Calculated properties

We ran PET-OMat-S (machine-learned potential) on Ni₃Pt₂Ga (#65) and found that its lowest optical phonon at the zone centre (negative if imaginary) is 110.1 cm⁻¹. When unstrained Sr3V2O8 (R-3m) is measured, the optical gap is 3.75 eV (powder, diffuse reflectance edge). When Sr3V2O8 (R-3m) (+1.5% biaxial strain in the (0001) plane) is calculated with HSE06, the calculated band gap is 5.35 eV.